First-principles data

We ran vdW-DF-cx on Rh4NiCu in P3m1, trigonal and found that its magnetic moment is 0.26 μB/atom.
When CrSn2 in P6_222, hexagonal is calculated with r²SCAN, the magnetic moment is 1.30 μB/atom.
When Ti3VO8 in Pm, monoclinic is calculated with r²SCAN, the magnetic moment is 0.08 μB/atom.
We ran r²SCAN on D019 Fe3Ge in P6_3/mmc, hexagonal (under uniaxial strain of +1.2% in the [0001] direction) and found that its magnetic moment is 1.91 μB/atom. Experiment gives Fe3Ge (P63/mmc) a net moment of 1.64 μB/atom (give or take 0.09, at 5 K, by vibrating-sample magnetometry, on a polycrystal).